Computed values

r²SCAN gives a neutral As-on-Al antisite (site 1 of 3) in GaAl5As6 [P-4m2] (48-atom cell) a strong-absorption onset (α = 10 μm⁻¹) of 2.767 eV, an optical reflectivity at a wavelength of 589 nm of 29.00 %, a real refractive index (589 nm) of 3.311, an imaginary refractive index (589 nm) of 0.266, a real refractive index (193 nm) of 1.303 and an imaginary refractive index (193 nm) of 2.733.

r2SCAN+rVV10 predicts that K2Ag2TiS4 (potassium silver titanium sulfide) [P1] has a strong-absorption onset (α = 10 μm⁻¹) of 2.231 eV, an optical reflectivity at a wavelength of 589 nm of 22.49 %, a real refractive index (589 nm) of 2.751, an imaginary refractive index (589 nm) of 0.358, a real refractive index (193 nm) of 1.860 and an imaginary refractive index (193 nm) of 1.161.

rev-vdW-DF2 gives HfTeSCl2 [Cm] a strong-absorption onset (α = 10 μm⁻¹) of 1.629 eV, an optical reflectivity at a wavelength of 589 nm of 26.79 %, a real refractive index (589 nm) of 2.971, an imaginary refractive index (589 nm) of 0.682, a real refractive index (193 nm) of 2.075 and an imaginary refractive index (193 nm) of 1.322.

r²SCAN predicts that Sb4SiS8 [F-43m] has a strong-absorption onset (α = 10 μm⁻¹) of 2.154 eV, an optical reflectivity at a wavelength of 589 nm of 35.69 %, a real refractive index (589 nm) of 3.918, an imaginary refractive index (589 nm) of 0.427, a real refractive index (193 nm) of 1.281 and an imaginary refractive index (193 nm) of 2.018.

HSE gives Pb8Se3TeS4 [Pm] a strong-absorption onset (α = 10 μm⁻¹) of 1.794 eV, an optical reflectivity at a wavelength of 589 nm of 45.64 %, a real refractive index (589 nm) of 4.979, an imaginary refractive index (589 nm) of 0.943, a real refractive index (193 nm) of 0.823 and an imaginary refractive index (193 nm) of 1.628.

r²SCAN gives copper(I) tetracyanoborate [P-43m] a strong-absorption onset (α = 10 μm⁻¹) of 3.509 eV, an optical reflectivity at a wavelength of 589 nm of 10.53 %, a real refractive index (589 nm) of 1.961, an imaginary refractive index (589 nm) of 0.000, a real refractive index (193 nm) of 1.747 and an imaginary refractive index (193 nm) of 0.201.

GGA-PBEsol predicts that corundum-type indium(III) oxide has a strong-absorption onset (α = 10 μm⁻¹) of 2.805 eV, an optical reflectivity at a wavelength of 589 nm of 17.34 %, a real refractive index (589 nm) of 2.395, an imaginary refractive index (589 nm) of 0.251, a real refractive index (193 nm) of 2.002 and an imaginary refractive index (193 nm) of 0.984. Experimentally, In2O3 (Ia-3) has a refractive index of 2.093 (at 589.3 nm, minimum-deviation prism).

SCAN0 predicts that Mg4ZnSTe4 [P1] has a strong-absorption onset (α = 10 μm⁻¹) of 4.667 eV, an optical reflectivity at a wavelength of 589 nm of 15.06 %, a real refractive index (589 nm) of 2.268, an imaginary refractive index (589 nm) of 0.000, a real refractive index (193 nm) of 2.950 and an imaginary refractive index (193 nm) of 2.207.

MN15 predicts that Sr8SnPbO12 (strontium tin lead oxide) [R-3] has a strong-absorption onset (α = 10 μm⁻¹) of 5.928 eV, an optical reflectivity at a wavelength of 589 nm of 8.399 %, a real refractive index (589 nm) of 1.816, an imaginary refractive index (589 nm) of 0.000, a real refractive index (193 nm) of 2.061 and an imaginary refractive index (193 nm) of 0.387.

GGA-PBEsol gives Al5GaAsP5 [R3] a strong-absorption onset (α = 10 μm⁻¹) of 2.954 eV, an optical reflectivity at a wavelength of 589 nm of 31.19 %, a real refractive index (589 nm) of 3.530, an imaginary refractive index (589 nm) of 0.007, a real refractive index (193 nm) of 1.215 and an imaginary refractive index (193 nm) of 2.716.

mBEEF gives BaN3Cl [P21/m] a strong-absorption onset (α = 10 μm⁻¹) of 5.020 eV, an optical reflectivity at a wavelength of 589 nm of 9.556 %, a real refractive index (589 nm) of 1.895, an imaginary refractive index (589 nm) of 0.000, a real refractive index (193 nm) of 0.788 and an imaginary refractive index (193 nm) of 1.163.

GW (G0W0 from r2SCAN) gives magnesium tetraphosphide [P2_1/c] a strong-absorption onset (α = 10 μm⁻¹) of 2.944 eV, an optical reflectivity at a wavelength of 589 nm of 28.57 %, a real refractive index (589 nm) of 3.294, an imaginary refractive index (589 nm) of 0.076, a real refractive index (193 nm) of 2.665 and an imaginary refractive index (193 nm) of 2.440.